Calculated properties

We ran B3LYP on OsO₂ in P4₂/mnm and found that its formation energy is -1.08 eV per atom. As measured, OsO2 (P42/mnm) has a formation enthalpy of -295.8 kJ/mol (298.15 K, solid-electrolyte emf with DSC heat capacity).